First-principles data

Compound; Symmetry; System; lab value; Theory; Remark; Result
ScZr5; P-62m; -; -; HSE06; -; "elastic constant C33 169.8 GPa; elastic constant C44 52.14 GPa; Poisson's ratio (Hill average) 0.247; longitudinal speed of sound in a polycrystal 5.310 km/s; transverse speed of sound in a polycrystal 3.076 km/s; elastic Debye temperature 354.4 K"
Ga2Al2N3As; Pm; -; -; r2SCAN; -; density of states within about 0.4 eV of the Fermi level 0.021 states/eV per atom
MgZr4Cu; P4/mmm; -; -; EAM (force field); -; "shear modulus (Hill average) 32.82 GPa; Young's modulus (Hill average) 88.49 GPa; elastic constant C11 132.6 GPa; elastic constant C12 66.54 GPa; elastic constant C13 90.90 GPa; elastic constant C33 112.4 GPa"
Pt4S2SeOTe4; Cm; -; -; optPBE-vdW; -; formation energy -0.33 eV/atom
LuAuOSe; Cmme; -; -; MACE-MPA-0 (machine-learned potential); -; bulk modulus 56 GPa
strontium telluride; P6_3/mmc; [11-20] axis strained uniaxially by -1.2%; unstrained SrTe (Fm-3m): smallest direct gap = 3.6 eV (optical spectroscopy); GW (G0W0@r2SCAN); -; computed band gap 3.15 eV
PdCo8; I4/mmm; -; -; r2SCAN; -; net magnetic moment 1.69 μB/atom
SnO2; Pbca; -; -; SevenNet-l3i5 (machine-learned potential); -; lowest optical phonon at the zone centre (negative if imaginary) 85.79 cm⁻¹
ordered In0.75Al0.25As0.75Sb0.25; Pmm2; 0.5 GPa; -; r2SCAN; -; lowest optical phonon at the zone centre (negative if imaginary) 41.38 cm⁻¹
cubic niobium-tin; -; [111] axis strained uniaxially by +1%; unstrained Nb3Sn (A15, Pm-3n): band gap = 0 eV (a metal, no gap); HSE06; -; computed band gap 0.00 eV
ordered In0.5Al0.25Ga0.25P0.5Sb0.5; Pm; -; -; AM05; doubtful: the gap is so narrow that the bands may be crossed or inverted; computed band gap 0.09 eV
CuPt-ordered GaP0.5As0.5; -; (0001) plane strained biaxially by +1%; -; MACE-MPA-0 (machine-learned potential); -; "energy relative to the unstrained cell 2.149 meV/atom; mean in-plane stress, positive in tension 1.528 GPa"
BaIrGa2; R-3m; -; -; r2SCAN; -; formation energy -0.58 eV/atom
HfNbSi2C4; P3m1; -; -; r2SCAN; -; "density 6.149 g/cm³; mean distance to the nearest neighbour 1.969 Å; lattice constant a 3.272 Å; lattice constant c 10.94 Å; mean distance from the Nb site to its 4 nearest neighbours 2.063 Å"
Na2YBiTeSe3; Pm; -; -; mTASK; -; hole mass (harmonic mean over directions) 0.871 m_e
SnTaF6; Fm-3m; -; -; PBEsol; -; "density of states within about 0.2 eV of the Fermi level 1.423 states/eV per atom; elastic constant C11 69.75 GPa; elastic constant C12 20.35 GPa; elastic constant C44 -6.21 GPa"